Computed values

When the (10-1) facet of CsCeF5 (P21/c) (terminated by F (out of 3 F) over F, half a plane of F, 2 F, F, CsCeF3, Cs2Ce2F2, CsCeF3, F, 2 F and 3 F, from the bulk band edges) is calculated with HSE06 hybrid DFT, the valence band maximum below the vacuum level is 9.95 eV. We ran HSE06 hybrid DFT on the (103) surface of Ba2ZnF6 (I4/mmm) (ending in half a plane of F over F and F, from the bulk band edges) and found that its valence band maximum below the vacuum level is 8.58 eV. We ran r2SCAN meta-GGA on the (010) surface of ZnMoO4 (P2/c) (ending in 2 O over Zn, from the bulk band edges) and found that its valence band maximum below the vacuum level is 7.30 eV. We ran HSE06 hybrid DFT on the (101) facet of stibnite Sb2S3 (Pnma) (terminated by S over S, from the bulk band edges) and found that its valence band maximum below the vacuum level is 6.28 eV. We ran r²SCAN+U on the (001) facet of Cr2SiO4 (Fddd) (terminated by 2 O over Cr2Si, from the bulk band edges) and found that its valence band maximum below the vacuum level is 5.67 eV. We ran r²SCAN+U on the (211) facet of cubic perovskite RbMnCl3 (terminated by half a plane of Cl over RbMnCl, from the bulk band edges) and found that its valence band maximum below the vacuum level is 7.64 eV. We ran HSE06 hybrid DFT on the (10-11) facet of Sr14Al8Ge3 (R-3) (terminated by SrAl (out of Sr3Al2) over Al, from the bulk band edges) and found that its valence band maximum below the vacuum level is 2.94 eV. We ran HSE06 hybrid DFT on the (010) facet of BaMnFeF7 (P21/c) (terminated by F over F, from the bulk band edges) and found that its valence band maximum below the vacuum level is 6.98 eV. We ran r2SCAN meta-GGA on the (001) facet of AgPtTeO6 (C2/c) (terminated by Ag over 3 O, from the bulk band edges) and found that its valence band maximum below the vacuum level is 5.00 eV. When the (012) facet of ordered GeSe0.5S0.5 (Pmc21) (terminated by S over Se and Ge, from the bulk band edges) is calculated with HSE06 hybrid DFT, the valence band maximum below the vacuum level is 5.59 eV. Experimentally, GeSe0.5S0.5 (alloy, Pnma) has an ionisation energy of 5.6 eV (XPS). When the (001) surface of Pb3SI3Br (P21/m) (ending in I over Pb, from the bulk band edges) is calculated with HSE06 hybrid DFT, the valence band maximum below the vacuum level is 6.01 eV. When the (10-2) surface of Sr3W2O9 (C2/c) (ending in O over O, from the bulk band edges) is calculated with r2SCAN meta-GGA, the valence band maximum below the vacuum level is 7.01 eV. We ran r2SCAN meta-GGA on the (331) facet of Ba2RuH6 (Fm-3m) (terminated by 2 H over BaH, from the bulk band edges) and found that its valence band maximum below the vacuum level is 3.54 eV. We ran r2SCAN meta-GGA on the (10-11) facet of La2TeF4 (R-3m) (terminated by F over La, from the bulk band edges) and found that its valence band maximum below the vacuum level is 4.74 eV. When the (001) facet of IrP2 (P21/c) (terminated by P over P and Ir, from the bulk band edges) is calculated with HSE06 hybrid DFT, the valence band maximum below the vacuum level is 5.59 eV. We ran r2SCAN meta-GGA on the (11-1) facet of K4B10O15(OH)4 (C2/c) (terminated by K over half a plane of K2H2 and O, from the bulk band edges) and found that its valence band maximum below the vacuum level is 5.80 eV. When the (110) facet of half-Heusler VRuSb (terminated by VRuSb over VRuSb, from the bulk band edges) is calculated with HSE06 hybrid DFT, the valence band maximum below the vacuum level is 4.69 eV. We ran HSE06 hybrid DFT on the (101) facet of ZrS3 (P21/m) (terminated by S over S and ZrS, from the bulk band edges) and found that its valence band maximum below the vacuum level is 6.40 eV. We ran HSE06 hybrid DFT on the (-111) facet of CaCO3 (P-1) (terminated by 2 O over O, from the bulk band edges) and found that its valence band maximum below the vacuum level is 7.10 eV. We ran HSE06 hybrid DFT on the (010) surface of Sr2GaAsSe5 (Cmc21) (ending in AsSe over Se, from the bulk band edges) and found that its valence band maximum below the vacuum level is 5.97 eV. When the (11-1) facet of Sr2NbMoO6 (C2/m) (terminated by O over NbMoO2, from the bulk band edges) is calculated with HSE06 hybrid DFT, the valence band maximum below the vacuum level is 3.86 eV. When the (001) facet of SrMnO(BO3) (Pnma) (terminated by B over 2 O, from the bulk band edges) is calculated with r²SCAN+U, the valence band maximum below the vacuum level is 5.28 eV. We ran r2SCAN meta-GGA on the (110) facet of Zn2GeSiAs4 (I-4) (terminated by ZnGeAs2 over ZnSiAs2, from the bulk band edges) and found that its valence band maximum below the vacuum level is 5.12 eV. We ran r²SCAN+rVV10 on the (0001) surface of TeSe2 (R-3m) (ending in Se over Te, from the bulk band edges) and found that its valence band maximum below the vacuum level is 5.56 eV.